First-principles data

According to LDA, the (100) surface of WGeSi (#63) (9.2-Å-thick slab) (remark: doubtful) has a N(E) within ~0.2 eV of EF of 0.504 states/eV per atom.
According to r2SCAN, the (010) surface of lanthanum tantalate (#13) (5.7-Å-thick slab) has a calculated band gap Eg of 4.9 eV.
At the PBE level, the (101) surface of Ba-122 (Ba122) (3.8-Å-thick slab) (remark: doubtful) shows an E_vac − EF of 4.2 eV. When BaFe2As2 (122-type iron arsenide, I4/mmm) is measured, the work function is 1.8 eV ((001) face, photoemission spectroscopy).
At the vdW-DF-cx level, the (100) surface of MnP-type nickel monosilicide (10.2-Å-thick slab) shows an E_vac − EF of 5.0 eV. In the lab, NiSi (Pnma) shows a work function of 4.7 eV.
According to PET-OMat-S+D3(BJ) (machine-learned potential), ordered MoS1.75Se0.25 (#156) has a B0 of 59 GPa.
At the MACE-MPA-0+D3(BJ) (machine-learned potential) level, Na2LiSb (P63mc) shows a B0 of 10 GPa.
At the PBEsol level, Cu3TaTe2Se2 (#35) shows a mean interatomic distance between selenium and its 4 nearest neighbouring atoms of 2.439 Å.
According to PBE, Pd6Si2Ge (#174) has a N(E) within ~0.4 eV of EF of 0.222 states/eV per atom.
At the optB88-vdW level, the (110) surface of HfSnS4 (Imma) (10.3 Å film) shows a CBM depth below vacuum of 5.3 eV.
At the PBE level, the (11-20) surface of LiPt (#187) (5.5-Å-thick slab) (remark: doubtful) shows an E_vac − EF of 4.1 eV.
At the LDA level, neutral interstitial B (B_i) in Ga3B2As5 (#8) (30 atoms/cell) (remark: doubtful: the moment doesn't fit the electron count, so bands are partly filled on this k-mesh) shows a net μ_spin per cell of 0.709 μ_B and a largest single-site spin moment (m_max) of 0.271 μ_B.
At the PBEsol level, the (001) surface of HfVO4 (#4) (14.9-Å-thick slab) shows a largest single-site spin moment (m_max) of 0.863 μ_B.
According to PET-OMat-S (machine-learned potential), As replacing S (As_S) in MoTaS2Se2 (#187) (substitution level 1/8) (remark: doubtful: it includes the strain energy of another functional's geometry) has a substitutional energy of 2.2 eV.
At the HSE06 level, a 2D form of SbVC2 (#160) (2-layer stack) (remark: doubtful: the step to a band edge, which was taken from another method's bands, may not hold here) shows a calculated Eg^dir of 1.585 eV.
According to r2SCAN, the (11-20) surface of HfSiC2 (#156) (5.0-Å-thick slab) has a CBM depth below vacuum of 3.1 eV.
According to PBEsol, Al2Ni (#164) has a lattice parameter a of 2.779 Å, a unit-cell edge length c of 6.061 Å, a calculated density of 4.616 g cm⁻³, a mean NN distance of 2.453 Å and a mean interatomic distance between nickel and its 6 nearest neighbouring atoms of 2.453 Å.
According to PBEsol, a sheet of InGaSe2 (remark: doubtful) has a CBM depth below vacuum of 4.4 eV.
At the WC level, the (010) surface of Ge2Sb2Te5 (Cm) (12.0 Å film) shows a CBM depth below vacuum of 4.0 eV.
According to PBE, CaTiB4C4 (P4/m) has a N(E) within ~0.4 eV of EF of 0.158 states/eV per atom.
At the HSE06@PBE level, the (110) surface of NbNO (#109) (8.4-Å-thick slab) shows a calculated Eg^dir of 3.117 eV. Experiment gives NbNO (P21/c) an optical gap of 2.1 eV (at an unstated temperature, on a film).
At the PBEsol level, rock salt yttrium antimonide shows a lattice parameter a of 6.114 Å. Experiment gives it a = 6.165 Å (NaCl type).
At the r2SCAN level, the (11-20) surface of ordered Mg0.5Cd0.5S0.5Se0.5 (#156) (6.3-Å-thick slab) shows a mean NN distance of 2.454 Å, a geometric slab thickness excluding atomic radii of 4.481 Å and a minimum distance between any two atoms of 2.365 Å.
At the HSE06@PBE level, the (111) surface of C (Fd-3m) (6.2 Å film, hydrogen-capped) shows a CBM depth below vacuum of 0.7 eV.
At the LDA level, PbSn2SSe2 (#156) shows a ΔHf of -0.5 eV per atom.